First-principles data

When neutral interstitial N (Nᵢ) in PbC₂N₂S₂ [C2/c] (28 atoms per supercell) is calculated with HSE06, the largest atomic shift in the host crystal is 0.730 Å.
We ran r2SCAN+rVV10 on the (11-20) surface of Ca2AsI [R-3m] (10.8 Å film) and found that its calculated electronic band gap is 1.53 eV.
We ran HSE06 on Sb incorporated on the S sublattice (SbS) (site 1 of 2) in Cd₂SSe [I2₁2₁2₁] (1 of 8 replaced) (remark: doubtful) and found that its calculated largest energy gap near the Fermi level is 0.333 eV, its net μ_spin per cell is 1 μB and its largest atomic spin magnetic moment is 0.427 μB.
When BaSi2 (Pnma) is measured, the electron affinity is 3.2 eV (film). When the (001) surface of BaSi2 [P4332] (15.0 Å film) is calculated with HSE06, the electron affinity (EA) is 3.00 eV.
We ran PET-MAD-S 1.6+D3(BJ) (machine-learned potential) on Hf3S2Se2Te2 [C2] and found that its cell volume per atom is 26.4 Å^3/atom.
When the (10-10) surface of In5AlAs6 [P31m] (6.4 Å film) is calculated with r2SCAN+D3(BJ), the ionization potential (IP) is 5.40 eV.
When Mg₇Sb [P6̄m2] is calculated with AM05 (remark: doubtful), the DOS near EF (about ±0.4 eV) is 0.427 states/eV per atom.
When Ag2PO4 [I4/mmm] is calculated with mBEEF, the DOS near EF (about ±0.4 eV) is 0.395 states/eV per atom.
We ran PBEsol on a neutral missing C atom (VC) in AlTa₂C [R3m] (28-atom supercell, referenced to the pure elements) and found that its E_form is 2.34 eV.
In the lab, Ni (Fm-3m) shows an ordered moment of 0.6 μB (fcc, for Ni, 0 K, neutron diffraction). We ran PBEsol+SOC on Ni [Fm-3m] and found that its DOS near EF (about ±0.4 eV) is 1.522 states/eV per atom, its largest atomic spin magnetic moment is 0.613 μB and its maximum absolute m_orb over all atomic sites is 0.044 μB.
We ran optPBE-vdW on Ir4Rh5Ni [P4/mmm] and found that its DOS near EF (about ±0.2 eV) is 1.273 states/eV per atom and its largest atomic spin magnetic moment is 0.000 μB.
We ran SOGGA on a (001)-oriented film of Cu₅Pt₆Sb (approximately 12 Å thick, indexed in the ordered unit cell, with Au on the outermost Cu sites) and found that its work function Φ is 5.46 eV.
We ran r2SCAN on Mn substituting for Ta (6-fold site) in Zr2Ta4C5Si [Pm] (1 in 8) and found that its DOS near EF (about ±0.4 eV) is 0.310 states/eV per atom, its degree of spin polarisation around EF is 6.36 %, its net μ_spin per cell is 3.681 μB and its largest atomic spin magnetic moment is 3.712 μB.
We ran GAM on SrCoAsO6 [P312] and found that its largest atomic spin magnetic moment is 1.302 μB.
When Nb7AlB6 [P-1] (close pair) is calculated with r2SCAN+D3(BJ) (remark: doubtful: it includes the strain energy of another functional's geometry), the pair interaction energy E_int (negative values indicate attraction) is -0.105 eV.
When As incorporated on the Se sublattice (AsSe) (site 1 of 4) in HfSeTe [P3m1] (1 of 16 replaced) is calculated with rVV10, the substitutional energy is 1.70 eV.
When InBiCu₂Se₄ [I4̄2m] is calculated with r2SCAN, the unit-cell edge length a is 5.995 Å and the cell length c is 11.67 Å.
We ran PBEsol on the (100) surface of In2AlSb3 [Pmmn] (12.5 Å film) and found that its work function Φ is 4.24 eV.
We ran PBEsol on ZrAg₃KSe₃S [R3m] and found that its enthalpy of formation is -0.73 eV/atom.
When a neutral missing Cr atom (Va_Cr) (next to 8 Cr) in Cr₅V [Cmmm] (24 atoms per supercell) is calculated with HISS, the DOS near EF (about ±0.4 eV) is 0.453 states/eV per atom.
We ran MACE-MPA-0+D3(BJ) (machine-learned potential) on ThOHCl [R3̄m] and found that its cell volume per atom is 16.0 Å^3/atom.
When the (10-11) surface of Ti2Au2C [R-3m] (5.2 Å film) is calculated with r2SCAN, the work function Φ is 3.86 eV.
We ran PET-OMAD-S+D3(BJ) (machine-learned potential) on a neutral missing S atom (VS) (site 4 of 6) in Sn₄HfS₆Se₄ [P3m1] (45-atom supercell, referenced to the pure elements) and found that its E_form is 1.78 eV.
When a (1 1 0)-oriented surface of ScCaSe₂ [P4/mmm] (t_film = 14.0 Å) is calculated with HSE06, the work function Φ is 2.33 eV.
We ran r2SCAN on BiCa₂SbO₇ [Imma] and found that its excess enthalpy over a mechanical mixture of Imma Ca₂Bi₂O₇ and Imma Ca₂Sb₂O₇ is 21.56 meV per atom.
We ran r2SCAN on the (100) surface of GaAl2N3 [I-4m2] (6.3 Å film) and found that its surface energy per unit area is 2.32 J/m^2.
We ran r2SCAN+rVV10 on a 2D sheet of magnesium iodide [R3̄m] (N = 3 layers) and found that its electron band mass is 0.40 m0.
We ran LDA on the (010) surface of Mo2Si3C5 [Imm2] (22.9 Å film) and found that its work function Φ is 5.40 eV.
We ran BLYP on Zr₁₅C₁₀N₂O₃ [P1̄] (long dopant–dopant distance) and found that its DOS near EF (about ±0.4 eV) is 0.308 states/eV per atom.
We ran rev-vdW-DF2 on a 2D sheet of NbTeSeI₂ [C2/m] (1L) and found that its enthalpy of formation is -0.60 eV/atom.
We ran PBEsol on a (1 0 0)-oriented surface of SnAgAu₄ [C2/m] (t_film = 9.6 Å) and found that its surface energy per unit area is 0.80 J/m^2.
We ran PBEsol on Cs4Pb3GeSb4 [Cm] and found that its cell volume per atom is 40.1 Å^3/atom.